Simulation summary

DFT (PBEsol) predicts that AlN [Fm-3m] ((001)-plane biaxial strain: -3%) has a volume of 8.0 Å³ per atom. In the lab, unstrained AlN (P63mc) shows a volume of 10.43 Å³/atom (diffraction).
MACE-MPA-0 (machine-learned potential) gives CoPtNi2 [C2/m] a lowest optical phonon at the zone centre (negative if imaginary) of 108.0 cm⁻¹.
DFT (PBE) gives wurtzite MgTe [P63mc] (+1.5% biaxial strain in the (10-10) plane) a static permittivity of 8.1. Experiment gives unstrained MgTe (β, wurtzite, P63mc) a static permittivity of 6.1.
DFT (PBEsol) gives ordered In0.5Ga0.25Al0.25Sb0.25As0.75 [Pmm2] (ε_[010] = +1%, uniaxial) an energy relative to the unstrained cell of 0.594 meV/atom and a uniaxial stress, positive in tension of 0.784 GPa.
TPSS predicts that Li3AgC2O6 [C2/m] (at p = 12 GPa) (remark: doubtful) has a hole mass (harmonic mean over directions) of 1.444 m_e.
DFT (PBEsol) gives InGa2AlAs4 [P-4m2] (-1.2% uniaxial strain along [100]) (remark: without LO-TO splitting) a top optical phonon of 368 cm⁻¹.
HSE06@PBE predicts that TaNbO5 [P2/m] has a calculated band gap of 4.48 eV.
AM05 gives Ge2HfZrO6 [R3m] a hole mass (harmonic mean over directions) of 1.532 m_e.
PBE0@PBE predicts that ordered In1.5Ga0.5O3 [R3] (+3.38% [0001]/[11-20] shear strain) has a calculated band gap of 3.31 eV.
PET-MAD-S 1.6 (machine-learned potential) predicts that ordered Cd0.5Hg0.5Se0.5Te0.5 [P3m1] has an energy of formation of -0.42 eV per atom.
rev-vdW-DF2 gives WTaSTe3 [P3m1] (at 6 GPa) a lattice constant a of 3.373 Å, a lattice constant c of 13.12 Å, a density of 10.01 g/cm³, a mean distance to the nearest neighbour of 2.648 Å, a shortest distance from S to its first shell of neighbours of 2.431 Å and a longest distance from S to its first shell of neighbours of 2.431 Å.
DFT (PBE) gives TiWO5 [Pm] (at p = 2.5 GPa) (remark: doubtful) a mean electron mass of 0.77 electron masses.
PET-MAD-S 1.6+D3(BJ) (machine-learned potential) gives ordered HfS1.75Se0.25 [P3m1] (remark: without LO-TO splitting) a top optical phonon of 328 cm⁻¹.
SevenNet-0 (machine-learned potential) predicts that Sc2In2YN5 [Imm2] has a volume of 12.8 Å³ per atom.
DFT (PBEsol) predicts that Ge2N2O [Cc] (-0.5% uniaxial strain along [010]) has a volume of 13.4 Å³ per atom. Experiment gives unstrained Ge2N2O (Cmc21) a volume of 13.68 Å³/atom (diffraction).
r2SCAN meta-GGA gives Ca2GaSbO6 [P4/mmm] a volume of 11.8 Å³ per atom.